Computed values

Task: estimate the PBEsol result for spinel cobalt(II) chromite in Fd$\bar{3}$m.
Answer: μ$_{spin}$(Co) 2.15 Bohr magnetons and μ$_{spin}$(Cr) 2.23 Bohr magnetons

Q: What does LAK give for NaSmP2S6 in P21/c (remark: 4f levels left out)?
A: The calculated E$_{g}$ (direct) is 3.33 eV.

Task: estimate the RPA result for dimagnesium plumbide in Fm$\bar{3}$m (on the r2SCAN structure).
Answer: ΔE$_{f}$ -0.18 eV atom⁻¹
Experimentally, Mg2Pb (Fm-3m) has a formation enthalpy of -52.72 kJ/mol (antifluorite, 300 K).

Q: What does r2SCANh give for BaTe$_{4}$O$_{9}$ in C2/c?
A: The length of lattice vector a is 19.660 Å, the lattice constant b is 4.548 Å, the c is 23.246 Å and the unit-cell angle β is 113.31 degrees.

Task: estimate the HSE06+D3 result for RbPb2Cl5 in P21/c.
Answer: average volume per atom 27.4 Å³/atom

Task: estimate the B3LYP result for ferrous orthosilicate olivine.
Answer: calculated band gap E$_{g}$ 3.14 eV

Q: What does LDA give for K$_{2}$PdSe$_{10}$ in Pbam?
A: The average volume per atom is 26.3 Å³/atom.

Q: What does r2SCAN+D3 give for CsCl-type TlBr in Pm-3m?
A: The top Γ-point phonon frequency ν$_{max}$ with the long-range dipole-dipole (LO-TO) correction is 112 cm⁻¹ and the Γ-point LO phonon wavenumber is 112 cm⁻¹.
Experimentally, TlBr (Pm-3m) has a zone-centre LO phonon of 101 cm⁻¹ (infrared reflectivity oscillator fit).

Task: estimate the PBEsol result for ZrGeTe4 in Cmc21.
Answer: calculated E$_{g}$ (direct) 0.26 eV

Q: What does HSE06 give for CsTa3O6(SeO3)2 in P-3m1, No. 164?
A: The average volume per atom is 16.1 Å³/atom.
Experiment gives it a volume of 15.47 Å³/atom (293 K, diffraction).

Q: What does PBE0 give for sellaite (magnesium difluoride)?
A: The bulk modulus K is 101 GPa.
Experiment gives it a bulk modulus of 101.5 GPa (rutile, single crystal, 293 K, adiabatic, Hill average from single-crystal constants, ultrasonic pulse).

Task: estimate the vdW-DF2 result for thallium arsenic selenide in R3m.
Answer: bulk modulus K 15 GPa

Q: What does PBEsol give for AuCu3-type uranium trialuminide (remark: in its own antiferromagnetic order)?
A: The magnetic moment is 0.00 μ_B/atom.

Task: estimate the optB88-vdW result for zircon (ZrSiO$_{4}$).
Answer: length of lattice vector a 6.648 Å and c 6.031 Å
When it is measured, a = 6.604, c = 5.979 Å (zircon, synthetic).

Q: What does r2SCAN+rVV10, harmonic give for Sn$_{4}$As$_{3}$ in R$\bar{3}$m (remark: without LO-TO splitting)?
A: The highest Γ-point phonon frequency is 172 cm⁻¹.
As measured, Sn4As3 (R3m) has a highest zone-centre phonon of 178 cm⁻¹ (single crystal, polarized Raman).

Q: What does PBEsol give for zinc-blende cadmium(II) selenide?
A: The ΔE$_{f}$ is -0.57 eV atom⁻¹.
Experimentally, CdSe (P63mc) has a formation enthalpy of -136.1 kJ/mol (298 K).

Q: What does r2SCAN+rVV10 give for Ir3Ge7-type trimolybdenum heptaantimonide?
A: The magnetic moment is 0.00 μ_B/atom.

Task: estimate the revPBE result for HoIr in Pm$\bar{3}$m (remark: 4f moments left out).
Answer: magnetic moment 0.00 μ_B/atom

Task: estimate the revPBE+D3 result for FeB-type HfSi in Pnma.
Answer: average volume per atom 16.4 Å³/atom
In the lab, it shows a volume of 16.97 Å³/atom (diffraction).

Q: What does PBE+U give for vanadyl molybdate in P4/n (remark: in its own antiferromagnetic order)?
A: The magnetic moment is 0.00 μ_B/atom.

Task: estimate the vdW-DF3-opt2 result for Cs2CdGe3Se8 in P212121.
Answer: length of lattice vector a 7.702 Å, lattice constant b 12.417 Å and c 17.929 Å
When it is measured, a = 7.705, b = 12.682, c = 17.821 Å (293 K, diffraction, on the paper's own axes).

Q: What does r2SCAN give for lithium tungsten oxide-I?
A: The energy of cohesion is 5.63 eV atom⁻¹.

Task: estimate the r2SCAN+rVV10 result for sodium ferrite in Pna2$_{1}$.
Answer: μ$_{spin}$(Fe) 3.52 Bohr magnetons
In the lab, it shows an ordered moment of 4.2 μB (β, for Fe, 290 K).

Task: estimate the PBEsol result for Tl2Cu2SnS4 in Ibam.
Answer: average volume per atom 21.9 Å³/atom
When it is measured, the volume is 22.58 Å³/atom (175 K, diffraction).